Crystal & Symmetry & Case & measured & Theory & Result \\
\hline
Sr2NiGe & R3m & (11-20) surface, 10.5 Å film & - & GGA-PBEsol & mean density of states in a window of roughly ±0.2 eV centred on E_F 0.901 states/eV per atom \\
As₃SeS₂Cl₃ & No. 146 & - & - & r2SCAN+D3(BJ) & hole effective mass m_h* harmonically averaged over directions 0.928 m_e; Γ-point frequency of the computational cell's topmost phonon branch 334.6 cm-1; enthalpy of mixing ΔH_mix from the P3m1 end members AsSeCl and AsSCl 0.440 meV/atom \\
LiI & No. 225 & - & volume = 27.00 Å³/atom (diffraction) & r2SCAN+rVV10 & atomic volume 26.6 A^3/atom \\
Cu2Au3Sn & P1 & - & - & LDA & heat of formation -0.03 eV/atom \\
YMn₆Ge₆ & No. 191 & - & ordered moment = 1.98 μB (for Mn, 2 K, neutron diffraction) & GGA-PBEsol & mean density of states in a window of roughly ±0.4 eV centred on E_F 0.569 states/eV per atom; near-E_F spin polarization 13.06 %; largest atomic spin magnetic moment 2.004 μ_B \\
NbSn₄S₆Se₄ & No. 156 & Br_S center (site 2 of 6), 1 in 24 & - & r2SCAN+D3(BJ) & cell parameter a 3.677 Å; cell length c 30.37 Å; average distance from the dopant site to its 3 nearest neighbors 2.838 Å; ΔV/V (per-atom volumes) 0.944 % \\
TaPtSe2Te2 & P-3m1 & As substituting for Se, 1 in 8 & - & r2SCAN+rVV10 & mean density of states in a window of roughly ±0.4 eV centred on E_F 0.364 states/eV per atom \\
SrSnF₆ & No. 148 & neutral Sn_Sr center, 32-atom cell & - & DD-RSH-CAM & computed largest energy gap near the Fermi level 8.839 eV; computed energy separation between the highest filled and lowest empty states 8.839 eV \\